Ca2GeO4 (space group Imma) was studied in G0W0 from r2SCAN, where its calculated QP gap at the G0W0 level equals 6.00 eV.
GaNaTe₂ (space group #140) was studied in HSEsol, where its calculated Eg (direct) equals 1.00 eV, its calculated energy gap including spin-orbit interaction equals 0.72 eV, its density equals 5.19 g/cm^3 and its decomposition energy ΔEd (compound minus competing phases) equals -8 meV atom⁻¹.
Within r2SCAN+rVV10, IrNd₃ (space group #62) is found to have a density of 8.87 g/cm^3, a decomposition energy ΔEd (compound minus competing phases) of 2 meV atom⁻¹ and a DOS at the Fermi level of 0.98 per eV per atom.
Experimentally, K2O8RbTbV2 (P-3m1) has a volume of 17.04 Å³/atom (diffraction). Within DFT-r2SCAN, K₂O₈RbTbV₂ (space group #164) is found to have an atomic volume of 16.8 Å3/atom.
When MgO6Pb2Te (Fm-3m) is measured, the volume is 12.72 Å³/atom (diffraction). MgO₆Pb₂Te (space group #225) was studied in r2SCAN+rVV10, where its atomic volume equals 12.6 Å3/atom.
a (210)-oriented MnPaSi₂ surface (space group #62) was studied in r2SCAN+rVV10, where its work function φ equals 3.91 eV.
Rh₃Se₈ (space group #148) was studied in r2SCAN+rVV10, where its bulk modulus K equals 90 GPa.
Within DFT-r2SCAN, a Cl interstitial in copper manganese arsenide (space group #62) is found to have a ΔV_rel(Cl_i) of 42.7 Å³ and a net cell magnetic moment change ΔM for one added Cl atom of 0.17 μB.
Within DFT-r2SCAN, BFeW (space group #62) is found to have a rigidity modulus of 177 GPa and a Young's modulus (Y) of 441 GPa.
Within DFT-r2SCAN, Pu2Al3Si4 (space group Cmce) is found to have a rigidity modulus of 59 GPa and a Young's modulus (Y) of 145 GPa.
Within r2SCAN+rVV10, Mg₅STe₄ (space group #119) is found to have a formation energy per atom of -1.13 eV/atom.
The (116) surface of Ba3P2 (space group I-42d) was studied in DFT-r2SCAN (remark: perhaps lowered by a distortion), where its γ_surf equals 0.52 J/m^2.
GeZr₃ (space group #86) was studied in DFT (LDA), where its atomic volume equals 19.9 Å3/atom.
Ag₃O₁₂V₄ (space group #13) was studied in DFT-HSE06, where its calculated Eg (direct) equals 1.37 eV.
NNd₂ (space group #166) was studied in r2SCAN+rVV10, where its atomic volume equals 24.1 Å3/atom.
perovskite lanthanum rhodate was studied in DFT-r2SCAN, where its formation energy per atom equals -2.39 eV/atom.
Within r2SCAN+rVV10, InPSr (space group #62) is found to have an atomic volume of 27.4 Å3/atom.
Zn3Se2S (space group Cc) was studied in DFT-r2SCAN, where its density equals 4.94 g/cm^3, its decomposition energy ΔEd (compound minus competing phases) equals 5 meV atom⁻¹ and its cohesive energy equals 2.96 eV/atom.
permingeatite (Cu₃SbSe₄) was studied in r2SCAN+rVV10, where its Wulff shape elongation equals 1, its equilibrium morphology flatness equals 1.05, its fractional area of the dominant set of symmetry-equivalent faces on the Wulff polyhedron equals 50 %, its average surface energy of the equilibrium crystal shape equals 0.45 J/m^2, its energy of formation of a 5 nm nanocrystal equals -0.137 eV/atom and its equilibrium morphology sphericity equals 0.94.
C₃₆CrSi₃₅ (space group #156) was studied in DFT-r2SCAN, where its rigidity modulus equals 193 GPa and its Young's modulus (Y) equals 451 GPa.
cadmium gallate spinel was studied in r2SCAN+rVV10, where its rigidity modulus equals 58 GPa and its Young's modulus (Y) equals 157 GPa.
Within DFT-r2SCAN, HoAuIn (space group P-62m) is found to have a density of 11.80 g/cm^3, a decomposition energy ΔEd (compound minus competing phases) of -64 meV atom⁻¹ and a DOS at the Fermi level of 0.32 per eV per atom.
The (010) surface of BiCuS (space group Pnma) was studied in DFT-r2SCAN, where its work function φ equals 4.52 eV.
HgLi₂SnTe₄ (space group #121) was studied in r2SCAN+rVV10 (remark: with most of the surface rearranged), where its area fraction of {001} facets in the Wulff shape equals 11.2 %.
Ca3La2Ag3SbF18 (space group P3) was studied in DFT-r2SCAN, where its rigidity modulus equals 30 GPa and its Young's modulus (Y) equals 78 GPa.
Al₅FeY (space group #123) was studied in DFT-r2SCAN, where its rigidity modulus equals 73 GPa and its Young's modulus (Y) equals 173 GPa.
Within r2SCAN+rVV10, harmonic, YCu2Te3 (space group C2/m) (element: Cu) is found to have a 1D u_rms(Cu) at 298 K (r2SCAN) of 0.126 angstrom.
BaCaF₇Fe (space group #14) was studied in r2SCAN+U, where its calculated Eg (direct) equals 3.90 eV and its calculated energy gap including spin-orbit interaction equals 3.89 eV.
Within DFT-r2SCAN, the (001) surface of Ag2MgGeTe4 (space group I-42m) is found to have an ionisation energy of 5.14 eV.
Within the study of a defect (r2SCAN, against HSE06's band edges), a H interstitial in cubic barium zirconate is found to have a ΔHf of the defect at EF = E_VBM + Eg/2 in its most favorable growth limit of 0.91 eV.
Hf₂MgN (space group #63) was studied in DFT-r2SCAN, where its atomic volume equals 16.8 Å3/atom.
Within RPBE, the (110) surface of Ag2CdGeTe4 (space group I-4) (remark: relaxed again to a volume 10% larger than its try's) is found to have a DFT (RPBE) adsorption energy for H* of 0.60 eV.